DFT results

MgZn3Se4 (Pm) | PET-OMAD-S (machine-learned potential) | volume 23.3 Å³/atom
BiNbO4 (Cmc2_1) | HSE | calculated band gap 3.60 eV [observed: BiNbO4 (Pnna): optical gap = 3.08 eV (at an unstated temperature, by diffuse reflectance, on a polycrystal)]
Pt2AuSn4 (R-3m) | HSE | electronic density of states near the Fermi level (within about 0.2 eV) 0.269 states/eV per atom
FeNb2S6 (Cm), under uniaxial strain of +0.8% in the [010] direction | HSE06+D3 | unit cell dimension a 5.513 Å | cell parameter along the b axis 9.655 Å | cell parameter along the c axis 6.414 Å | ρ 4.406 g cm⁻³ | avg. NN distance rNN 2.327 Å | min. Fe–1NN distance 2.296 Å
MgZn3STe3 (Amm2), +2% axial strain along [100] at fixed cross-section | r²SCAN | calculated lowest direct bandgap 0.961 eV
MgZnS2 (P-4m2), +0.75% biaxial strain in the (001) plane | DFT-LDA | energy difference ΔE with respect to the unstrained lattice 0.488 meV per atom | mean in-plane stress (negative in compression) 0.548 GPa
Au2AgSb (P4/mmm) | PBEsol+D3(BJ) | mean Fermi speed 9.424 10⁵ m/s
C2H4N4 (P2_1/c) | rVV10 | volume 10.3 Å³/atom [observed: volume = 8.89 Å³/atom (293 K, diffraction)]
ZrGeO4 (P4/nbm), -1% (001) biaxial strain | GGA-PBEsol | energy difference ΔE with respect to the unstrained lattice 2.877 meV per atom | mean in-plane stress (negative in compression) -4.561 GPa
NiCo3Ge3Si (R3) | HSE | electronic density of states near the Fermi level (within about 0.2 eV) 0.281 states/eV per atom
Sr3ZnO4 (Amm2), constrained to the Ba3ZnO4 lattice | GW (G0W0@r2SCAN) | calculated lowest direct bandgap 3.062 eV | median energy of optical excitations 8.558 eV
SrB2O4 (Cccm) | r²SCAN | ρ 3.810 g cm⁻³ | avg. NN distance rNN 1.637 Å | unit cell dimension a 4.057 Å | cell parameter along the b axis 8.601 Å | cell parameter along the c axis 8.654 Å | average of the 8 shortest interatomic distances from the Sr site 2.609 Å
TiTa2Mo (Pm-3m) | PET-MAD-S 1.6 (machine-learned potential) | bulk modulus K 143 GPa
Zr4Nb4Mo (I4/mmm) | GGA-PBEsol | volume 19.1 Å³/atom
WTi3O8 (Immm), -2.4% (001) biaxial strain | MACE-MPA-0 (machine-learned potential) | energy difference ΔE with respect to the unstrained lattice 19.11 meV per atom | mean in-plane stress (negative in compression) -12.03 GPa
C6H8N2O2 (P2_1/c), external pressure of 1 GPa | rVV10 | volume 8.0 Å³/atom [observed: C6H8N2O2 (P21/c) at ambient pressure: volume = 9.13 Å³/atom (100 K, diffraction)]